PET-MAD-S 1.6 (machine-learned potential) predicts that SiTiC (#65) (remark: without LO-TO splitting) has a highest phonon wavenumber at q = 0 (without LO–TO splitting) of 753 cm⁻¹. PBEsol predicts that InGa2AlAs4 (indium gallium aluminum arsenide) (#111) (remark: without LO-TO splitting) has a highest phonon wavenumber at q = 0 (without LO–TO splitting) of 348 cm⁻¹. PBEsol gives beta-Mg2Si (-1.5% biaxial strain in the (001) plane) (remark: without LO-TO splitting) a highest phonon wavenumber at q = 0 (without LO–TO splitting) of 293 cm⁻¹. Measurements on unstrained Mg2Si (Fm-3m) find a highest zone-centre phonon of 267 cm⁻¹ (at 300 K). LDA predicts that NaCl-type BaSe (remark: without LO-TO splitting) has a highest phonon wavenumber at q = 0 (without LO–TO splitting) of 112 cm⁻¹. In the lab, it shows a highest zone-centre phonon of 100 cm⁻¹ (infrared reflection TO mode).